First-principles data

| Formula | Space group | Case | Functional | Remark | Result | lab value |
|---|---|---|---|---|---|---|
| Ag4In3SnSb4 | Pm | - | optB88-vdW | doubtful: it includes the strain energy of another functional's geometry | E_form 0.1 eV per atom | - |
| NaBa2AgBr6 | R3 | at 2 GPa | r2SCAN | - | cell parameter a 7.881 Å; cell parameter along the c axis 16.92 Å; D_calc 4.844 g/cc; avg. NN distance rNN 2.847 Å; shortest bond length from Ag to its first coordination sphere 2.755 Å; distance from Ag to its farthest first-shell neighbor 2.850 Å | - |
| Y2C electride | - | +0.8% equibiaxial strain in (0001) | BEEF-vdW | - | density of states N(E) averaged over approximately EF ± 0.2 eV 0.920 states/eV per atom; mean Fermi speed 2.027 10⁵ m/s; strain energy 1.632 meV per atom; mean in-plane normal stress in the tension-positive convention 1.431 GPa | - |
| SbS2 | C2/m | - | r²SCAN+D3(BJ) | - | calculated minimum vertical band gap 1.678 eV | - |
| Ga4PAs3 | P3m1 | - | LDA | - | calculated E_gap 0.5 eV | Ga4PAs3 (alloy, F-43m): band gap = 1.72 eV (film, photoluminescence) |
| NaBHfO4 | I-4 | - | MACE-MPA-0 (machine-learned potential) | - | Hill shear modulus 20.02 GPa; VRH-averaged elastic modulus E 53.17 GPa; c11 98.65 GPa; c12 24.03 GPa; c13 32.43 GPa; c33 87.88 GPa | - |
| LiYRhSb | F-43m | - | LDA | - | E_form -0.9 eV per atom | - |
| CaBiAsO6 | P312 | - | MACE-MPA-0 (machine-learned potential) | - | c44 39.44 GPa; ν (Hill average) 0.299; aggregate compressional wave velocity VP 5.395 km s⁻¹; transverse elastic wave velocity in the polycrystal 2.887 km s⁻¹; ΘD (elastic) 402.1 K | - |